Simulation summary

## Ti<sub>4</sub>Al in Imma
r²SCAN results
average volume per atom: 17 A^3/atom

## Bi<sub>2</sub>NiO<sub>6</sub> in P4<sub>2</sub>/mnm
r²SCAN+U results
remark: without scattering by spins
κ<sub>ph</sub>,a (300 K, r2SCAN+U BTE): 10.72 W/(m K)
lattice thermal conductivity along the b axis at room temperature (BTE, r2SCAN+U): 10.72 W/(m K)
r²SCAN+U Boltzmann transport lattice thermal conductivity κ<sub>lat</sub> along [001] at room temperature: 11.23 W/(m K)
largest eigenvalue of κ<sub>lat</sub> (r2SCAN+U, phonon BTE, T = 300 K): 11.23 W/(m K)
average lattice thermal conductivity of the isotopically pure crystal at room temperature (BTE, r2SCAN+U): 10.93 W/(m K)

## Li<sub>4</sub>Ni<sub>3</sub>Ti<sub>3</sub>Sb<sub>2</sub>O<sub>16</sub> in Cm, temperature: 300, grain: 50, mass of: Sb, mass: 47.9
Boltzmann equation in r²SCAN+U, with Sb's mass set to 47.9 results
remark: without scattering by spins
κ<sub>lat</sub>,b(300 K) from r²SCAN+U BTE calculations with the mass of one atomic species changed: 6.11 W/(m K)
lattice thermal conductivity along the c axis at room temperature (BTE, r2SCAN+U, one element's mass altered): 5.18 W/(m K)
κ<sub>l</sub>,avg (grain size 50 nm, T = 300 K, BTE/r2SCAN+U, mass of one species changed): 2.89 W/(m K)

## Mg3BN3 in P63cm
r²SCAN results
magnetic moment: 0.0 Bohr magnetons per atom

## Ag<sub>2</sub>CdSnSeS<sub>3</sub> in Pc
r²SCAN+rVV10 results
average volume per atom: 25 A^3/atom

## Ti<sub>3</sub>SiN<sub>4</sub>(1 0 0) surface in Pm-3m
r²SCAN results
surface energy: 0.3 J m⁻²

## B2 HfCo in Pm-3m
r²SCAN results
absorption length at 30.4 nm (TDDFT): 7.8 nm
absorption length at 58.4 nm (TDDFT): 15.3 nm
TDDFT reflectance at 30.4 nm: 2.7 %
TDDFT reflectance at 58.4 nm: 7.6 %

## NiTiWO<sub>6</sub> in P4<sub>2</sub>nm, temperature: 300, grain: 50
HSE results
τ<sub>4ph</sub>⁻¹/τ<sub>tot</sub>⁻¹ for heat-carrying phonons at room temperature (HSE06, Boltzmann equation): 8.7 %
mean free path above which phonons carry half of the heat at room temperature (Boltzmann transport, HSE06): 36.4 nm
κ<sub>L</sub>/κ<sub>L</sub>,bulk for a grain size of 50 nm (HSE06, 300 K): 59.5 %

## InSn<sub>2</sub>BrCl<sub>4</sub> in I4/mcm
r²SCAN results
formation energy: -1.0 eV per atom

## Ba4OF6 in P42/nmc
Boltzmann equation in r²SCAN results
relative coherence contribution to the lattice thermal conductivity at room temperature (BTE, r2SCAN): 7.50 %
r2SCAN Boltzmann-transport lattice thermal conductivity anisotropy (highest/lowest direction) at room temperature: 1.16
minimum over directions of the lattice thermal conductivity κ<sub>l</sub> at room temperature from r2SCAN Boltzmann transport: 3.71 W/(m K)
average frequency-normalised phonon linewidth at room temperature (Boltzmann transport, r2SCAN): 3.23 %
directionally averaged lattice contribution to the thermal conductivity at room temperature (DFT, r2SCAN): 4.11 W/(m K)

## Ca6Al7O16 in I-43d
HSE results
calculated energy gap: 0.0 eV

## CsGaS<sub>2</sub>-mC16
HSE results
calculated energy gap: 4.2 eV

## Ca<sub>2</sub>GaGeN in P2<sub>1</sub>/m
HSE results
calculated energy gap: 0.4 eV

## Ag<sub>2</sub>FeSiSe<sub>4</sub> in Pmn2<sub>1</sub>
HSE results
calculated direct gap E<sub>g</sub>^dir: 2.03 eV

## kesterite-type CZTSe, temperature: 300
r²SCAN results
remark: without scattering by electrons
κ<sub>L</sub> along the highest-κ direction at room temperature (r2SCAN, BTE): 7.51 W/(m K)
mean κ<sub>lat</sub> at room temperature with no phonon–isotope scattering (r2SCAN phonon BTE): 7.27 W/(m K)
lattice thermal conductivity along the a axis at room temperature from the Boltzmann transport equation with r2SCAN: 7.05 W/(m K)
κ<sub>L</sub> along b at room temperature (r2SCAN, phonon BTE): 7.05 W/(m K)
κ<sub>L</sub> along c at room temperature (r2SCAN-BTE): 7.51 W/(m K)
lab value: thermal conductivity 3.75 W/(m K) (at slightly above 300 K, on a pressed powder), thermal conductivity 3.3 W/(m K) (300 K)

## As2 Er1 Ni4(221) surface in #136, no spin
r²SCAN results
surface energy: 1.5 J m⁻²